Calculated properties

compound	space group	system	theory	atomic volume [Å³ per atom]	experimental value
BaY2O4	Fd-3m	-	PET-OMat-S (machine-learned potential)	18.0	-
BaCd$_{2}$Pb$_{3}$S$_{6}$	C2/m	-	DFT (r2SCAN)	25.6	-
Cu$_{5}$ZnAl$_{2}$	Cmmm	-	DFT-PBEsol	12.3	-
Al$_{2}$CO	R$\bar{3}$m	-	MACE-MPA-0 (machine-learned potential)	10.3	-
Y$_{2}$N	R$\bar{3}$m	-	rVV10	21.2	-
LiCdP	R$\bar{3}$m	-	DFT-PBEsol	18.6	-
NaLiCdO$_{2}$	P3m1	-	r2SCAN+D4	12.2	-
ordered In$_{0.5}$Ga$_{0.5}$P$_{0.75}$Sb$_{0.25}$	Cmm2	-	DFT-PBEsol	24.7	-
KCd$_{2}$InTeSe$_{3}$	Cm	-	hybrid DFT (HSE06)	33.1	-
Al$_{3}$Sn	Pm$\bar{3}$m	-	DFT (r2SCAN)	18.9	-
NaCl-type GaAs	-	-	r2SCAN+rVV10	18.7	GaAs (F-43m): volume 22.59 Å³/atom (diffraction)
Ti2MoSi	Ama2	-	r2SCAN+SOC	15.0	-
InAl$_{2}$PSb$_{2}$	Imm2	-	DFT (r2SCAN)	27.9	-
WF$_{3}$	C2/m	+2.4% (001) biaxial strain	r2SCAN+rVV10	12.0	-
6H-ZnS	P6$_{3}$mc	P = 3 GPa	r2SCAN+D4	18.7	ZnS (16-layer polytype, P63mc) at ambient pressure: volume 19.78 Å³/atom (diffraction)
TlHF2	R-3m	-1% uniaxial strain along [0001]	PET-MAD-S 1.6 (machine-learned potential)	19.3	-
TiIrCoAl	F$\bar{4}$3m	P = 12 GPa	r2SCAN+rVV10	12.7	-
Y$_{2}$Se$_{2}$Te	Immm	-	DFT-PBEsol	30.9	-
La2Al2Te	R-3m	-	DFT-PBEsol	27.8	-
Ge2SeTe	R-3m	-	PET-OMAD-S (machine-learned potential)	23.5	-
Sr$_{2}$RhAl	R3m	-	rev-vdW-DF2	32.2	-
Cs$_{2}$RbMg$_{3}$H$_{9}$	R$\bar{3}$m	-	WC	15.8	-
TiNiCuAl	F$\bar{4}$3m	P = 4 GPa	DFT-PBEsol	12.5	-
ZnSiS$_{3}$	R$\bar{3}$	-	PBEsol+D3(BJ)	16.3	-